{"formula": "CuBeGaCl6", "sg": "Cc", "xc": "r2SCAN", "density [g/cm³]": 1.96, "energy above competing phases [meV/atom]": 34, "cohesive energy [eV/atom]": 3.29}
{"formula": "LuOs2BC", "sg": "Cmcm", "xc": "the learned potential PET-MAD, at its own relaxed structure and not DFT's", "volume in a learned potential, at its own relaxed structure [Å³ per atom]": 13.01, "formation energy in a learned potential, at its own relaxed structures [eV per atom]": -0.383, "energy above rivals in a learned potential, at its own relaxed structures [meV per atom]": 22}
{"formula": "lanthanum tritelluride (LaTe3)", "sg": "P2_1/m", "xc": "rev-vdW-DF2", "volume [Å³/atom]": 35.2}
{"formula": "LiCrSi2O6", "sg": "C2/c", "xc": "r2SCAN+U", "remark": "the magnetic order is undecided", "largest atomic moment [μB]": 2.40, "magnetisation [T]": 0.00, "lead of parallel spins over the best other order [meV per magnetic atom]": 0.0, "measured": "LiCrSi2O6 (P21/c): ordered moment 2.06 μB (for Cr, by neutron diffraction)"}
{"formula": "half-Heusler LuPdBi", "xc": "r2SCAN+rVV10", "density [g/cm³]": 11.47, "cohesive energy [eV/atom]": 4.82, "states at Fermi level [per eV per atom]": 0.013}
{"formula": "lanthanum sulfide (La2S3)", "sg": "Pnma", "xc": "r2SCAN+rVV10", "density [g/cm³]": 4.98, "energy above competing phases [meV/atom]": -77, "cohesive energy [eV/atom]": 6.08, "measured": "density 4.9 g/cm³ (α, pycnometry); La2S3 (phase not stated): cohesive energy 683.6 kcal/mol, or 5.9288 eV per atom"}
{"formula": "complex of a 4-fold coordinated vacancy with neighboring Ti and Y atoms in HfO2 for Δμ(O) = −4.15 eV", "xc": "HSE06", "remark": "Fermi level 2 eV below the conduction edge", "formation energy [eV]": 2.54}
{"formula": "sodium calcium dysprosium chloride (Na5CaDy3Cl16)", "sg": "P2", "xc": "r2SCAN+rVV10", "volume [Å³/atom]": 27.6}
{"formula": "lithium-doped CuI (10^20.7 cm⁻³) codoped with silver (10^19.5 cm⁻³) and grown at T = 300 °C with anion share 0.2", "xc": "VASP (PBEsol with hybrid band edges)", "log10 of the holes per cm³": 18.08, "acceptor level [eV]": 0.150, "log10 of the compensating charge per cm³": 18.27}
{"formula": "Li-La-Bi compound LiLaBi", "sg": "P6_3/mmc", "xc": "r2SCAN+rVV10", "volume [Å³/atom]": 27.0}
{"formula": "InAs: InAs with 4 As added, in charge state +1, structure 9d4eb1", "xc": "r2SCAN", "energy from the start [eV]": -1.11}
{"formula": "scandium titanium nitride (ScTiN2)", "sg": "R-3m", "case": "(10-14) face", "xc": "RPBE", "adsorption energy of H by RPBE [eV]": 0.57}